3R-WS2; HSE06@PBE; theoretical smallest direct gap 2.405 eV [measured: smallest direct gap = 2.06 eV (3R, 77 K, A exciton transition energy, exciton binding not added)]
intermetallic Zr3Mn3Sn2 (P-6m2, no. 187); PBE; density 7.293 g/cm³; mean distance to the nearest neighbour 2.984 Å; lattice constant a 6.051 Å; lattice constant c 4.854 Å; mean distance from the Zr site to its 12 nearest neighbours 3.007 Å
Sb2Se3 (Pnma, no. 62), +1.5% biaxial strain in the (100) plane; PET-MAD-S 1.6+D3(BJ) (machine-learned potential); volume 28 Å³/atom [measured: unstrained Sb2Se3 (Pnma): volume = 26.92 Å³/atom (diffraction)]
ZrHfSnSrO6 (R3m, no. 160); revPBE; theoretical band gap 3.3 eV
Zr2HfGeS8 (P-4m2, no. 115); MACE-MPA-0 (machine-learned potential); formation energy -1.0 eV/atom
Sb3B5N8 (P3m1, no. 156); r2SCAN+D3(BJ); density 4.711 g/cm³; mean distance to the nearest neighbour 1.773 Å; lattice constant a 2.744 Å; lattice constant c 28.72 Å; mean distance from the Sb site to its first shell of neighbours 2.142 Å
intermetallic NiCu (Fdd2, no. 43); PBE (remark: doubtful); density of states within about 0.4 eV of the Fermi level 0.987 states/eV per atom; spin polarisation near the Fermi level -23.65 %
GaAl2Sb3 (P3m1); GW (G0W0@PBE); theoretical smallest direct gap 1.057 eV
Cu3Se2Te (P3m1, no. 156), +1% biaxial strain in the (0001) plane; RPBE; density of states within about 0.4 eV of the Fermi level 0.354 states/eV per atom
YIn2N3 (yttrium indium nitride) (C2/c, no. 15), -3% biaxial strain in the (001) plane; r2SCAN; lattice constant a 5.573 Å; lattice constant b 9.826 Å; lattice constant c 5.878 Å; density 7.814 g/cm³; mean distance to the nearest neighbour 2.294 Å; shortest distance from Y to its first shell of neighbours 2.339 Å
ZrSiC2 (P3m1, no. 156), P3m1 order with 38% unlike pairs; WC (remark: doubtful: it includes the strain energy of another functional's geometry); energy relative to the P63mc order -28.92 meV/atom
zinc-blende SiSn; PET-OMAD-S (machine-learned potential); energy relative to the R3m structure -0.73 meV/atom
TlSe (thallium selenide) (I4/mcm, no. 140), on the lattice of TlTe; r2SCAN; mean distance to the nearest neighbour 3.014 Å; mean distance from the Se site to its first shell of neighbours 2.878 Å
AlN (Fm-3m), -3% biaxial strain in the (001) plane; PBEsol; energy relative to the unstrained cell 27.16 meV/atom; mean in-plane stress, positive in tension -18.86 GPa
VCoSi (vanadium cobalt silicide) (Pnma, no. 62), +3% biaxial strain in the (001) plane, other dimensions held; PET-OMAD-S (machine-learned potential); energy relative to the unstrained cell 29.23 meV/atom; mean in-plane stress, positive in tension 12.49 GPa
HfZr2TiSe8 (hafnium zirconium titanium selenide) (I-42m, no. 121); PBEsol+U (remark: doubtful); electron effective mass 0.90 m_e